DFT results

trigonal K4Hf5O12 (P-3m1) by r2SCAN meta-GGA => volume 14.3 Å³/atom
orthorhombic LiMg32Pt16Sn15 (Fmm2) by r2SCAN meta-GGA => volume 19.4 Å³/atom
thortveitite-type Yb2Si2O7 by r2SCAN meta-GGA => volume 12.7 Å³/atom; vs experiment: volume = 12.62 Å³/atom (diffraction)
orthorhombic V4Pd5 (Immm) by r2SCAN meta-GGA => volume 14.6 Å³/atom
tetragonal Al2AsSe (P4/mmm) by r2SCAN meta-GGA => volume 18.9 Å³/atom
melilite-type Sr2MgSi2O7 by r2SCAN meta-GGA => volume 13.8 Å³/atom; vs experiment: volume = 13.81 Å³/atom (293 K, diffraction)
tetragonal Mg8InAl15Ge8N32 (I-4) by r²SCANh => volume 11.1 Å³/atom
monticellite (CaMgSiO4) by r²SCAN+rVV10 => volume 12.0 Å³/atom; vs experiment: volume = 12.24 Å³/atom (diffraction)
La3Zn9Al2 (Immm) by r²SCAN+rVV10 => volume 19.2 Å³/atom
monoclinic GeNbSe6 (C2/m) by r²SCAN+rVV10 => volume 23.2 Å³/atom
Y6TeO12 (R-3) by r2SCAN meta-GGA => volume 13.6 Å³/atom
tetragonal ZrVGe (P4/nmm) by r2SCAN meta-GGA => volume 17.0 Å³/atom
monoclinic Ba8Zn7Pt(CO3)8F16 (Pm) by r2SCAN meta-GGA => volume 12.7 Å³/atom
triclinic Mo2(PO4)3 (P1) by r²SCAN+U => volume 13.9 Å³/atom
Nb4O5 (P42/nmc) by r2SCAN meta-GGA => volume 11.9 Å³/atom; vs experiment: volume = 11.83 Å³/atom (diffraction)
tetragonal CuCd2GaTe4 (I-4) by r²SCANh => volume 30.9 Å³/atom
Cd4TeSe3 (Pmm2) by HSE06 hybrid DFT => volume 30.5 Å³/atom
TiCrAs2 (P-3m1) by r2SCAN meta-GGA => volume 17.1 Å³/atom
rhombohedral Ba2PrSbO6 (R-3) by r2SCAN meta-GGA => volume 16.0 Å³/atom
orthorhombic AgZn3InS5 (C2221) by r2SCAN meta-GGA => volume 21.4 Å³/atom
rhombohedral LaOF by r²SCAN+rVV10 => volume 15.8 Å³/atom; vs experiment: volume = 15.96 Å³/atom (diffraction)
tetragonal Nd5AgTe4 (I4/m) by r2SCAN meta-GGA => volume 31.6 Å³/atom
trigonal CdSb2 (P-3m1) by r²SCAN+rVV10 => volume 27.6 Å³/atom
tetragonal PrPt2Zn4 (P42/mnm) by r2SCAN meta-GGA => volume 17.4 Å³/atom
KGe3As3 (Pnma) by r²SCAN+rVV10 => volume 25.3 Å³/atom
Ca4Sb2Te (Fd-3m) by r²SCAN+rVV10 => volume 39.7 Å³/atom
orthorhombic In2TiO5 (Pnma) by HSEsol => volume 11.5 Å³/atom
Ba2Ni2CuN2 (Cmce) by r2SCAN meta-GGA => volume 19.7 Å³/atom
orthorhombic BaAg2GeS4 (I222), ISPIN = 1 by r²SCAN+rVV10 => volume 23.3 Å³/atom; vs experiment: BaAg2GeS4 (I-42m): volume = 23.36 Å³/atom (diffraction)
GaAlP2 (P-4m2) by r²SCAN+rVV10 => volume 20.3 Å³/atom
VMo2 (C2/m) by r2SCAN meta-GGA => volume 14.8 Å³/atom
orthorhombic Zr2Ni3P3 (Pnma) by r2SCAN meta-GGA => volume 13.9 Å³/atom